Calculated properties

HISS gives stannite Cu₂HgSnSe₄ (I4̄2m) a theoretical band gap of 0.83 eV. Measurements on it find a band gap of 0.17 eV (tetragonal).

HSE06 hybrid DFT predicts that wurtzite zinc oxide has a theoretical band gap of 2.51 eV. Experimentally, it has a band gap of 3.37 eV (wurtzite).

DD-r2SCANH predicts that In3Al2As5 (R3m) (on the lattice of In3Al2P5) has a theoretical band gap of 1.62 eV.

r2SCAN+D3(BJ) gives trigonal SrZn₂Ge₂ (P3̄m1) (lattice fixed to that of SrSn₂Ge₂) a theoretical band gap of 0.00 eV. Experiment gives unstrained SrZn2Ge2 (I4/mmm) a band gap of 0 eV (metallic, no gap).

PBEsol+D3(BJ)+SOC gives NiAs-type barium oxide (+2.4% axial strain along [11̄00] at fixed cross-section) a theoretical band gap of 2.37 eV. Experiment gives unstrained BaO (Fm-3m) a band gap of 4.2 eV (single crystal).

LDA (VWN) predicts that trigonal Zr₃S₄Te₂ (P3̄m1) has a theoretical band gap of 0.00 eV.

PBEsol+DMFT predicts that tetragonal GdTi₂Mn₃ (P4/mmm) (remark: not the ground state; 4f levels left out) has a theoretical band gap of 0.00 eV.

GGA-PBEsol predicts that tetragonal CoPtNi₂N (P4/mmm) (remark: not the ground state) has a theoretical band gap of 0.00 eV.

GGA-PBEsol gives rhombohedral Hf₂CdC (R3̄m) a theoretical band gap of 0.00 eV.

HSE06 hybrid DFT predicts that 2H-chromium disulfide (P6₃/mmc) (remark: doubtful: a missing or small moment may come from starting with too little spin, or none) has a theoretical band gap of 0.91 eV.

HSE06 hybrid DFT predicts that trigonal SrZrAu₂Zn₂ (P3̄m1) has a theoretical band gap of 0.00 eV.

evGW0@r2SCAN predicts that rhombohedral CdB₂SiO₆ (R3̄) has a theoretical band gap of 6.99 eV.

HSE06 hybrid DFT predicts that tetragonal Zr₃HfCu₂ (P4/mmm) has a theoretical band gap of 0.00 eV.

HISS gives tetragonal TiCu₂Al₃ (P4/mmm) a theoretical band gap of 0.00 eV.

DFT-LDA gives tetragonal LaFeIrSi₂ (I4̄m2) a theoretical band gap of 0.00 eV.

mBJ gives Ca3HgF8 (Pm-3m) a theoretical band gap of 6.01 eV.

r2SCAN+D4 predicts that Al2S2Se (I41md) (on the lattice of Ga2S2Se) has a theoretical band gap of 3.38 eV.

HSE06 hybrid DFT gives triclinic ZnTlAlSe₃Te (P1) a theoretical band gap of 1.41 eV.

HSE06 hybrid DFT gives RbKCa2Sb2 (P4mm) a theoretical band gap of 2.11 eV.

TASK predicts that Mg2HfO4 (C2/m) (-1.5% biaxial strain in the (100) plane) has a theoretical band gap of 5.94 eV.

HSE06 hybrid DFT gives monoclinic LuB (P2₁/m) a theoretical band gap of 0.00 eV.

PBEsol+D3(BJ) predicts that tetragonal Li₂InGaSe₄ (I4̄) has a theoretical band gap of 1.93 eV.

GGA-PBEsol gives monoclinic Hg₂Zn₄TeSSe₄ (C2) (+3.6% shear deformation between [100] and [010]) a theoretical band gap of 0.28 eV.

rVV10 gives TiPt2Se5Te (Cm) (on the lattice of ZrPt2Se5Te) a theoretical band gap of 0.00 eV.